DFT results

When the (100) face of WNb in No. 65 (thickness t = 9.6 Å) is calculated with DFT-PBE, the D(E) averaged from about 0.2 eV below to about 0.2 eV above E<sub>F</sub> is 1.236 states/eV per atom.

When Ga3P3H2 in R3m is calculated with PBE+D3(BJ), the lattice parameter a is 3.860 Å, the c lattice constant is 32.07 Å, the mass density is 3.661 g/cm^3, the average nearest-neighbor distance is 1.887 Å and the mean interlayer spacing ⟨d⟩ is 10.69 Å.

We ran rVV10 on a 2D sheet of In<sub>2</sub>SeS in No. 160 (N = 3 layers) (remark: doubtful) and found that its electron affinity (EA) is 5.33 eV.

We ran DFT-PBE on a substitutional Ti impurity at the Mo site (Ti<sub>Mo</sub>) in MoWN<sub>2</sub> in No. 156 (1 out of 9) and found that its D(E) averaged from about 0.4 eV below to about 0.4 eV above E<sub>F</sub> is 0.652 states/eV per atom.

When Si<sub>2</sub>GeO<sub>6</sub> in No. 5 is calculated with BLYP+D3 (remark: doubtful), the orientationally averaged effective hole mass (harmonic average) is 3.313 m₀.

When the (110) face of body-centered cubic niobium (thickness t = 4.7 Å) is calculated with DFT (r2SCAN), the work function Φ is 4.48 eV. When it is measured, the work function is 4.63 eV ((110) face).

We ran DFT (r2SCAN) on a neutral vacancy on the Pt sublattice (V<sub>Pt</sub>) (site 1 of 4) in Pt<sub>4</sub>GeSi<sub>3</sub> in No. 6 (32-atom supercell, elemental reference states) and found that its formation energy is 1.81 eV.

We ran rev-vdW-DF2 on the (100) surface of Mn2InB2 in Cmmm (8.6 Å film) (remark: doubtful) and found that its work function Φ is 4.58 eV.

We ran DFT-PBEsol on the (010) surface of Nb2AsP in Imm2 (3.4 Å film) and found that its electron affinity (EA) is 4.86 eV.

When a substitutional C impurity at the N site (C<sub>N</sub>) (next to 5 Sc and 1 Y) in InSc<sub>2</sub>Y<sub>2</sub>N<sub>5</sub> in No. 139 (20% C substitution) is calculated with LDA (VWN), the calculated electronic gap between occupied and empty levels is 0.000 eV.

When the (11-20) face of rhombohedral germanium telluride (thickness t = 12.7 Å) is calculated with HSE06@PBE, the electron affinity (EA) is 3.88 eV. When GeTe (R3m) is measured, the electron affinity is 4.2 eV (2e+20 carriers per cm³, from Al-Al2O3-GeTe junction, tunnelling).

We ran DFT (LDA) on a substitutional As impurity at the C site (As<sub>C</sub>) in CSi<sub>5</sub> in No. 12 (1 out of 6) and found that its D(E) averaged from about 0.4 eV below to about 0.4 eV above E<sub>F</sub> is 0.105 states/eV per atom.

When the (110) face of chalcopyrite magnesium silicon nitride (thickness t = 8.1 Å) is calculated with PBE+D3(BJ), the ionization potential is 5.39 eV.

We ran DFT-PBEsol on the (010) face of SnGeO<sub>4</sub> in No. 14 (thickness t = 4.9 Å) and found that its calculated smallest valence-to-conduction band gap at the same k-point is 1.345 eV.

When the (11-20) face of Al<sub>3</sub>Ga<sub>2</sub>Sb<sub>5</sub> in No. 160 (thickness t = 6.6 Å) is calculated with DFT-PBE, the surface energy per unit area is 0.52 J/m2.

When Cu3Ti-type SnCu<sub>3</sub> is calculated with DFT (LDA) (remark: doubtful: it includes the strain energy of another functional's geometry), the ΔE<sub>f</sub> is -0.01 eV per atom. Experimentally, it has a formation enthalpy of -32.8 kJ/mol (orthorhombic Cu3Ti type).

When NbTaLi<sub>2</sub>O<sub>6</sub> in No. 146 is calculated with DFT-PBEsol, the elastic Debye temperature θ<sub>D</sub> is 544.8 K.

When the (11-20) face of ZnMgTe<sub>2</sub> in No. 156 (thickness t = 4.5 Å) is calculated with HSE06@PBE, the calculated smallest valence-to-conduction band gap at the same k-point is 3.515 eV.

When Ni<sub>6</sub>Pd<sub>3</sub>Fe<sub>2</sub>Mn in No. 6 is calculated with DFT-PBEsol, the lattice parameter a is 5.139 Å, the lattice parameter b is 3.619 Å and the c lattice constant is 8.092 Å.

When the (11-20) surface of Ti2CN in R-3m (9.1 Å film) is calculated with DFT-PBE, the work function Φ is 3.63 eV.

When Al<sub>2</sub>LuYO<sub>6</sub> in No. 146 is calculated with DFT-PBEsol, the one-third of the trace of the high-frequency dielectric tensor is 3.992, the long-wavelength refractive index n<sub>∞</sub> averaged over polarisation directions is 1.998 and the optical birefringence (extraordinary minus ordinary) is -0.077.

We ran r²SCAN+rVV10 on N substituting for O (site 2 of 3) in Ta2O5 in Cmmm (20% N) and found that its net spin magnetization integrated over the cell is 0.945 μ_B and its highest spin moment of any atom is 0.514 μ_B.

When a neutral Se-on-Hf antisite in HfMoSe3Te in P3m1 (24-atom cell) is calculated with r²SCAN+rVV10, the D(E) averaged from about 0.4 eV below to about 0.4 eV above E<sub>F</sub> is 0.210 states/eV per atom.

When Co<sub>2</sub>FeWP<sub>2</sub> in No. 31 is calculated with DFT-PBEsol, the volume per atom is 11.2 A^3/atom.